With PET-OMAD-S (machine-learned potential), we obtain for substitutional Bi on the Sn site (Bi<sub>Sn</sub>) in ordered Sn<sub>0.5</sub>Si<sub>1.5</sub>GeC in R3m, #160 (1-in-4 replacement) an energy of substitution of 1.75 eV.
Calculations on TaNbTiN<sub>3</sub> in P-6m2, #187 with GGA-PBE yield a density of states within about 0.4 eV of the Fermi energy of 0.361 states/eV per atom.
With PET-OMat-S (machine-learned potential), we obtain for the neutral Si self-interstitial (Si<sub>i</sub>) in WSiC<sub>2</sub> in P6<sub>3</sub>mc, #186 (32-atom simulation cell, with respect to the elemental phases) a formation energy of 1.22 eV.
With GGA-PBE, we obtain for ordered In<sub>0.5</sub>Ga<sub>0.5</sub>P<sub>0.5</sub>Sb<sub>0.5</sub>(11-20) surface in P3m1, #156 (8.4 Å thin film) (remark: doubtful: it includes the strain energy of another functional's geometry) an E<sub>surf</sub> of 0.13 J m-2.
With SevenNet-l3i5 (machine-learned potential), we obtain for substitutional Sb on the Sn site (Sb<sub>Sn</sub>) (next to 5 S and 1 Se) in ordered SnS<sub>1.5</sub>Se<sub>0.5</sub> in Ima2, #46 (1-in-8 replacement) an energy of substitution of 0.70 eV.
Calculations on a neutral Te vacancy defect (Vac<sub>Te</sub>) (3-fold site) in AuAgTe<sub>4</sub> in P2/c, #13 (24-atom simulation cell) with GGA-PBEsol yield an average outward relaxation of the first-neighbor shell around the defect of 0.119 Å and a maximum host-atom displacement of 0.265 Å.
With GGA-PBEsol, we obtain for TaWC in P3m1, #156 an E<sub>f</sub> of -0.39 eV atom⁻¹.
Calculations on a neutral Y vacancy defect (Vac<sub>Y</sub>) (next to 6 Te) in YTeF in R-3m, #166 (24-atom simulation cell, with respect to the elemental phases) with optB88-vdW (remark: doubtful) yield a formation energy of 5.28 eV.
Calculations on substitutional C on the N site (C<sub>N</sub>) (next to 1 Si) in ZnSiN<sub>2</sub> in R3m, #160 (-1.2% biaxial strain in the (0001) plane (indexed on the ordered cell), 25% C doping) with GGA-PBEsol yield a lattice parameter along the a axis of 3.022 Å, a c lattice constant of 15.93 Å, a mean distance between the dopant and the closest atom of 1.783 Å and a relative change in volume per atom of 2.335 %.
Measurements on SiO2 (P42/mnm) find an optical gap of 8.75 eV (single crystal, 290 K, optical absorption threshold). With PBE+D3(BJ), we obtain for orthorhombic tridymite (SiO<sub>2</sub>) in C222<sub>1</sub>, #20 a computed E<sub>g</sub>^dir of 5.544 eV.
With PET-OMat-S (machine-learned potential), we obtain for Fe<sub>4</sub>Mn<sub>3</sub>Pt in P4/mmm, #123 a bulk modulus of 142 GPa.
With MACE-MPA-0 (machine-learned potential), we obtain for AlInO<sub>3</sub> in R3c, #161 (remark: without LO-TO splitting) an ω<sub>max</sub>(Γ) of 650 cm-1.
Calculations on substitutional P on the S site (P<sub>S</sub>) (site 3 of 5) in Cd<sub>3</sub>Zn<sub>3</sub>S<sub>5</sub>Se in P3m1, #156 (1-in-15 replacement) with GGA-PBE yield a computed largest energy gap near the Fermi level of 1.001 eV and a computed energy of the lowest unoccupied state relative to the highest occupied state of 0.000 eV.
Calculations on CdCrTe<sub>2</sub> in R3m, #160 with GGA-PBEsol yield a lattice parameter along the a axis of 4.448 Å, a c lattice constant of 21.82 Å, a mass density of 5.591 g/cm^3, a mean NN distance of 2.694 Å and a shortest interatomic distance d<sub>min</sub> of 2.662 Å.
Calculations on YInScAlN4 in Cm with LDA yield a V/N of 14.0 Å³/atom.
With GGA-PBEsol, we obtain for ordered PtS<sub>0.5</sub>Se<sub>0.5</sub>Te(11-20) surface in P3m1, #156 (7.8 Å thin film) a work function φ of 5.06 eV.
With r²SCAN, we obtain for Bi substituting for S (site 2 of 2) in Zn3SSeTe in P3m1 (1 in 6) a net μ<sub>spin</sub> per cell of 1 μB and a highest spin magnetic moment among all atomic sites of 0.175 μB.
In the lab, bulk TaNO (P21/c) shows a smallest direct gap of 2.67 eV (powder, optical). Calculations on β-TaNO(001) surface (7.7 Å thin film) with TPSS yield a computed E<sub>g</sub>^dir of 2.131 eV.
With GGA-PBEsol, we obtain for v<sub>Rb</sub><sup>×</sup> in vacancy-ordered double perovskite rubidium hexachloroplatinate (36 atoms per supercell) (remark: doubtful) a net μ<sub>spin</sub> per cell of 0.993 μB.
Measurements on Au (Fm-3m) find a plasma energy of 9 eV (Drude, interband term separate). With GGA-PBE, we obtain for fcc Au a density of states within about 0.4 eV of the Fermi energy of 0.326 states/eV per atom, a Drude ħω_p (rms average over x, y and z) of 8.691 eV and a ρ<sub>0λ</sub> averaged over transport directions of 8.764 10⁻¹⁶ Ω m².
Calculations on a neutral Sb vacancy in InAlPSb in Pmm2 (32-atom cell) with LDA yield a net μ<sub>spin</sub> per cell of 0.961 μB and a highest spin magnetic moment among all atomic sites of 0.213 μB.
Calculations on PbGe(11-20) surface in P3m1, #156 (7.8 Å thin film) with GGA-PBEsol yield an E<sub>surf</sub> of 0.41 J m-2.
Calculations on the (100) surface of Pt2Si in I4/mmm (7.9 Å film) with LDA yield a computed band gap of 0.00 eV.
With GGA-PBE, we obtain for the (010) surface of HfZrTiN3 in Imm2 (9.0 Å film) an E<sub>surf</sub> of 1.38 J m-2.
Calculations on TiVO<sub>4</sub> in P2<sub>1</sub>/m, #11 with GGA-PBEsol yield a net spin moment of 0.17 μB per atom.
In experiments on bulk MgTe (phase not stated), the band gap is 3.6 eV. Calculations on MgTe(10-10) surface in P6<sub>3</sub>mc, #186 (4.0 Å thin film) with PBE0@PBE yield a computed band gap of 4.27 eV.
With AM05, we obtain for Pb substituting for Ga in InGaS3 in R3c (1 in 8) (remark: doubtful: it includes the strain energy of another functional's geometry) an energy of substitution of 1.31 eV.
With GGA-PBEsol, we obtain for Ti2SiGe in P-6m2 a lattice parameter along the a axis of 3.475 Å, a c lattice constant of 6.477 Å, a mass density of 4.817 g/cm^3, a mean NN distance of 2.567 Å and a shortest interatomic distance d<sub>min</sub> of 2.556 Å.
With PW91, we obtain for CaMg3F8 in Pm-3m (remark: doubtful: the cell and its end members may not have kept one structure) a ΔE<sub>mix</sub> vs. Fm-3m CaF<sub>2</sub> and Fm-3m MgF<sub>2</sub> of 36.97 meV/atom.
With GGA-PBE, we obtain for a (100) film of TiSi (about 11 Å thick, with Nb for the outermost Ti) a density of states within about 0.2 eV of the Fermi energy of 0.597 states/eV per atom.
In the lab, ZnTe (F-43m) shows a = 6.101 Å (powder, X-ray diffraction) and a density of 5.54 g/cm³ (286 K). Calculations on zinc-blende ZnTe with GGA-PBEsol yield a lattice parameter along the a axis of 6.068 Å, a mass density of 5.737 g/cm^3, a mean NN distance of 2.628 Å and an average distance d<sub>avg</sub> from Te to the 4 nearest atoms of 2.628 Å.
Calculations on Pt<sub>3</sub>Au in Pm-3m, #221 with GGA-PBE yield a density of states within about 0.4 eV of the Fermi energy of 1.040 states/eV per atom.